DFT results

| Compound | Space group | System | Method | Volume [Å³/atom] | experimental value |
|---|---|---|---|---|---|
| magnesium metaborate | I4/m, No. 87 | - | GGA-PBEsol | 9.5 | - |
| C5H5ClIN | P21/m, No. 11 | -0.75% uniaxial strain along [001] | rVV10 | 13.8 | unstrained C5H5ClIN (P21/m): volume 14.63 Å³/atom (295 K, diffraction) |
| t-lanthanum orthovanadate | - | +2.25% biaxial strain in the (001) plane | GGA-PBEsol | 15.4 | unstrained LaVO4 (P21/c): volume 13.91 Å³/atom (diffraction) |
| V5Mo3 | P4/mmm, No. 123 | - | OFR2 | 13.9 | - |